Computed values

Compound  Symmetry  Functional  Volume [Å³ per atom]  experiment
double perovskite Sr2NiTeO6  C2/m, No. 12  r2SCAN+U  12.4  volume 12.34 Å³/atom (diffraction)